Simulation summary

Pd₇TlB [#216]
functional: DFT (r2SCAN)
shear modulus μ: 41 GPa
tensile modulus: 113 GPa

CsFeO₂ [#64], transition: Néel
functional: r2SCAN linear response
paramagnetic Curie temperature θ_p from linear-response theory: -1351 K
spin-wave bandwidth (linear response): 151 meV
magnon velocity v_m calculated by the linear-response method: 58.0 km s⁻¹

Sn [#10]
functional: DFT (r2SCAN)
crystallographic density D_x: 5.34 g cm⁻³
E_compound − E_competing phases: 72 meV/atom
energy of cohesion: 3.19 eV/atom
total DOS at the Fermi energy: 0.01 per eV per atom
experiment: Sn (β (white), I41/amd): density 7.31 g/cm³ (293 K); Sn (β, I41/amd): cohesive energy 302.1 kJ/mol (atomisation enthalpy at 298 K)

LiOsB [#70]
functional: DFT (r2SCAN)
bulk modulus B_0: 168 GPa

ScNiSn [#62]
functional: DFT (r2SCAN)
mean atomic volume: 18 Å^3/atom
experiment: volume 18.03 Å³/atom (diffraction)

RbAlF₄ [#121]
functional: DFT (PBE)
crystallographic density D_x: 2.45 g cm⁻³
E_compound − E_competing phases: 36 meV/atom
energy of cohesion: 4.77 eV/atom

K₃P [#165]
functional: DD-r2SCANH
DD-r2SCANH minimum direct gap minus fundamental gap: 0.09 eV

HgHfF₆ [#148]
functional: DFT (r2SCAN)
mean atomic volume: 16 Å^3/atom